At the r²SCAN level, orthorhombic Sr₂PdO₃ in No. 71 shows a volume of 15.1 Å³/atom. In the lab, it shows a volume of 15.05 Å³/atom (diffraction).

According to Boltzmann equation in the hybrid HSE06, trigonal Mg₂VO₃ in No. 164 (temperature: 300) has a mean width of the phonons, as a share of their frequency, at 300 K by the Boltzmann equation in HSE06 of 0.63 % and a share of the lattice thermal conductivity that is tunnelling between modes at 300 K by the Boltzmann equation in HSE06 of 0.82 %.

According to r²SCAN+rVV10, the (102) surface plane of monoclinic ZrSe₂S in No. 11 has a surface energy of 0.34 J/m2.

According to r²SCAN+U, orthorhombic CoPt₃O₆ in No. 65 has a largest atomic moment of 2.66 μB, a magnetisation of 0.00 T and a lead of parallel spins over the best other order of -4 meV per magnetic atom.

According to Boltzmann equation in r²SCAN+U, monoclinic Zn₂MnTa₂O₈ in No. 15 has a share of the lattice thermal conductivity that is tunnelling between modes at 300 K by the Boltzmann equation in r2SCAN+U of 12.00 % and a mean width of the phonons, as a share of their frequency, at 300 K by the Boltzmann equation in r2SCAN+U of 2.60 %.

According to HSE, GaTaBr8 in Cmcm has a computed band gap of 3.08 eV.

At the HSE level, tetragonal ordered Mg₀.₂Cd₀.₈S in No. 82 shows a formation energy of -0.93 eV/atom.

At the r²SCAN level, trigonal Y₂ScS₃ in No. 164 shows a least plasma energy over polarisations of 6.21 eV, a ratio of the second-greatest to the greatest of the three principal plasma energies of 0.96, a share of sunlight that a flat surface absorbs of 22 %, a transmittance of daylight through a film 10 nm thick of 77 %, a plasmonic quality −ε1/ε2 at 633 nm of 3.56 and a reflectance at 633 nm of 84 %.

At the HSE level, Ba2Ga2O5 in Pbca shows a computed least direct gap of 4.84 eV, a computed band gap with spin-orbit coupling of 4.79 eV, a density of 5.71 g/cm³ and an energy above competing phases of 37 meV/atom.

At the r²SCAN level, triclinic HfZr₄C₄ in No. 2 shows a mean linear thermal expansion at 300 K in the full quasi-harmonic approximation by r2SCAN of 5.5 10⁻⁶/K, a share of the positive part of the expansion at 300 K that modes with a negative Grüneisen parameter cancel, by r2SCAN of 0.00 % and a thermal pressure coefficient from 300 to 1000 K by r2SCAN of 3.51 MPa/K.

At the revTPSS level, rhombohedral ordered Hf₀.₂₅Zr₀.₇₅N in No. 166 shows a computed band gap of 0.00 eV.

According to r²SCAN, the (110) surface plane of cubic Y₄PtZn in No. 216 has a work function of 3.28 eV.

At the r²SCAN level, orthorhombic YBe₂B₄O₈(BO₃) in No. 33 shows a bulk modulus of 116 GPa.

According to HSE, orthorhombic CaTm₂O₄ in No. 62 (remark: 4f moments left out) has a magnetic moment of 0.00 μB/atom.

According to a fit to the RPA's screening (on r²SCAN's bands), tetragonal Al₂TeS₂ in No. 109 has an inverse range of the screening of 1.19 Å⁻¹.

According to r²SCAN, cubic TaZn₃ in No. 221 has a shear modulus of 83 GPa and a Young's modulus of 210 GPa.